Simulation summary

At the r2SCAN level, Cr6IrRh (Pm-3) (+1% biaxial strain in the (001) plane) shows a computed band gap of 0.00 eV.

According to r2SCAN, MnNa2O6Te (R3) (spins alternating (10-11) planes) has a magnetic moment of 0.00 μ_B/atom.

At the LDA level, As3Ga2In2Sb (P3m1) shows a near-Fermi-level density of states (DOS, window half-width ≈ 0.2 eV) of 0.032 states/eV per atom.

According to LAK, Rh2Al3 (P-3m1) has a computed band gap of 0.00 eV.

According to HSE03, VCo (Pm-3m) (-1.5% uniaxial strain along [111]) has a computed band gap of 0.00 eV.

According to r2SCAN, Si4Ta3Ti3 (Amm2) has a near-Fermi-level density of states (DOS, window half-width ≈ 0.2 eV) of 0.311 states/eV per atom.

At the PBEsol level, CClLaN2 (P21/m) (-3.6% biaxial strain in the (001) plane, other dimensions held) shows a min. optical phonon freq. at Γ (imag. as negative) of 85.96 cm⁻¹, a mean electronic dielectric constant ε_∞ of 5.075 and a static refractive index n(0) averaged over directions of 2.253.

At the LDA level, CsCl-type PbTe shows a near-Fermi-level density of states (DOS, window half-width ≈ 0.2 eV) of 0.632 states/eV per atom and an average Fermi velocity of 6.095 10⁵ m/s.

According to GFN1-xTB (tight binding), HfPd8 (I4/mmm) has an elastic tensor component C44 of 43.39 GPa, a ν_H of 0.378, a polycrystalline longitudinal sound velocity of 3.930 km s⁻¹, a polycrystalline shear wave velocity of 1.743 km s⁻¹ and an elastic Debye temperature θ_D of 229.3 K.

According to HSE06, LaErLi2Si2 (P-3m1) has a magnetic moment of 0.51 μ_B/atom.

At the PET-MAD-S 1.6 (machine-learned potential) level, InSb (Cmcm) shows a total-energy difference E − E_C2/m of -172.3 meV atom⁻¹.

According to WC, AsScTi2 (Cmcm) has a near-Fermi-level density of states (DOS, window half-width ≈ 0.2 eV) of 1.158 states/eV per atom, a spin polarization ratio near the Fermi energy of 3.77 % and a largest atomic spin magnetic moment of 0.305 Bohr magnetons.

According to r2SCAN, Cr8Re (I4/mmm) has a formation enthalpy of 0.24 eV atom⁻¹.

At the r2SCAN level, P2PdPtTm2 (P-4m2) shows a computed band gap of 0.00 eV.

At the LDA level, ZrWCoSi2 (I-4m2) (+3% biaxial strain in the (001) plane) shows a near-Fermi-level density of states (DOS, window half-width ≈ 0.2 eV) of 1.051 states/eV per atom, a spin polarization ratio near the Fermi energy of -26.13 % and a largest atomic spin magnetic moment of 0.478 Bohr magnetons.

At the r2SCAN level, CCa2Ni6Sn (R-3m) (-1.2% biaxial strain in the (0001) plane) shows a lattice parameter a of 5.281 Å, a c lattice constant of 18.40 Å, a mass per unit volume of 6.311 g/cm^3, an avg. NN distance r_NN of 2.136 Å, a d_min(C–first shell) of 1.874 Å and a distance from C to its farthest first-shell neighbor of 1.874 Å.

According to HSE06, FePd2Zr (I4/mmm) has an elastic tensor component C13 of 126.2 GPa, an elastic tensor component C33 of 250.3 GPa, an elastic tensor component C44 of 77.31 GPa, a largest atomic spin magnetic moment of 3.414 Bohr magnetons, a ν_H of 0.328 and a polycrystalline longitudinal sound velocity of 4.945 km s⁻¹.

According to PBEsol, CmPt2 (Fd-3m) (-0.5% uniaxial strain along [111]) has a volume per atom of 18.5 Å³ per atom.

At the LDA level, AgCo2SbTe4 (I-42m) (remark: doubtful: it includes the strain energy of another functional's geometry) shows a formation enthalpy of 0.27 eV atom⁻¹.

According to r2SCAN, Pt8Li (I4/mmm) has a mass per unit volume of 19.52 g/cm^3, an avg. NN distance r_NN of 2.699 Å, a lattice parameter a of 8.274 Å, a c lattice constant of 3.897 Å and an average distance from the Li site to its 12 nearest neighbors of 2.717 Å.

At the optPBE-vdW level, Ag2CuFeO8P2 (P-4) (+3% uniaxial strain along [001], other dimensions held) shows a magnetic moment of 0.31 μ_B/atom.

According to SCAN, C6H14N8NiO2 (P21/c) (at 8 GPa) has a CBM effective mass of 3.62 mₑ.

According to PBEsol, Co3Pb (Cmcm) has a near-Fermi-level density of states (DOS, window half-width ≈ 0.2 eV) of 0.913 states/eV per atom, a spin polarization ratio near the Fermi energy of -37.70 %, a polycrystalline shear modulus in the Voigt-Reuss-Hill approximation of 31.48 GPa, a polycrystalline Young's modulus (Hill) of 87.79 GPa, a largest atomic spin magnetic moment of 1.605 Bohr magnetons and a ν_H of 0.394.

At the HSE06 level, AsPd2Rh2Sb (P4mm) shows a formation enthalpy of -0.68 eV atom⁻¹.

According to MS1, HgSSe3Zn3 (Cm) (remark: doubtful: it includes the strain energy of another functional's geometry) has a formation enthalpy of -0.56 eV atom⁻¹.

According to SevenNet-0 (machine-learned potential), Cu3In4 (C2/m) has a formation enthalpy of 0.02 eV atom⁻¹.

According to LDA, rock-salt GaTe (Fm-3m) (-0.75% uniaxial strain along [001]) has a volume per atom of 23.7 Å³ per atom. When unstrained GaTe (C2/m) is measured, the volume is 29.94 Å³/atom (diffraction).

At the r2SCAN level, BaLaO6Ti2 (P4/mmm) shows a formation enthalpy of -3.55 eV atom⁻¹.

At the PBEsol level, D022 NbPd3 (I4/mmm) (-2.4% biaxial strain in the (001) plane) shows an average Fermi velocity of 4.621 10⁵ m/s, an energy difference ΔE with respect to the unstrained lattice of 19.18 meV atom⁻¹ and an average in-plane stress (tensile positive) of -8.806 GPa.

At the WC level, AlN8ScY6 (P2/m) (remark: doubtful: it includes the strain energy of another functional's geometry) shows a formation enthalpy of -1.96 eV atom⁻¹.

According to PBEsol, As2Au3Lu (C2/m) (at 10 GPa) has a near-Fermi-level density of states (DOS, window half-width ≈ 0.4 eV) of 0.230 states/eV per atom.

At the GAM level, AgGaOS (P21/c) shows a CBM effective mass of 0.30 mₑ.